Calculations on Zr at the Sn position (6-fold site) in ordered SnGe0.5Si1.5N4 [R3m] (1 in 4) with HSE12s yield a calculated largest gap near EF of 3.126 eV and a calculated energy gap between occupied and unoccupied states of 3.126 eV. With PBE0-1/3, we obtain for PZO [P21/c] a calculated largest gap near EF of 5.266 eV and a calculated energy gap between occupied and unoccupied states of 5.266 eV. With vdW-DF2, we obtain for Fe at the Mn position (site 1 of 2) in MnZnSiO5 [P-1] (1 in 4) (remark: not the ground state) a calculated largest gap near EF of 0.324 eV and a calculated energy gap between occupied and unoccupied states of 0.324 eV. Calculations on TaCuRb2S4 [Fddd] with r²SCAN+D3(BJ)-ATM yield a calculated largest gap near EF of 2.598 eV and a calculated energy gap between occupied and unoccupied states of 2.598 eV. With DFT-r2SCAN, we obtain for Ag substituting for Zn (site 4 of 4) in MgZn2O3 [P3m1] (1 in 16) a calculated largest gap near EF of 1.260 eV and a calculated energy gap between occupied and unoccupied states of 0.000 eV. Experimentally, MgZn2O3 (alloy, P63mc) has a band gap of 3.99 eV (film, optical transmission). With DFT-HSE06, we obtain for Ga at the Si position in BeSiSb2 [I-42d] (1 in 8) a calculated largest gap near EF of 0.815 eV and a calculated energy gap between occupied and unoccupied states of 0.000 eV. Calculations on Pt substituting for Ga in zinc-blende GaP [F-43m] (1 in 27) with r²SCAN+D3(BJ) (remark: doubtful: the moment doesn't fit the electron count, so bands are partly filled on this k-mesh) yield a calculated largest gap near EF of 0.930 eV and a calculated energy gap between occupied and unoccupied states of 0.000 eV. In the lab, undoped GaP (zincblende, F-43m) shows a band gap of 2.25 eV (indirect). Calculations on a neutral O interstitial in CsAgZrF6 [P312] (27-atom cell) with DFT-HSE06 yield a calculated largest gap near EF of 2.572 eV, a calculated energy gap between occupied and unoccupied states of 2.292 eV, a net spin magnetization integrated over the cell of 2 Bohr magnetons and a maximum spin magnetic moment on a single atom of 1.096 Bohr magnetons.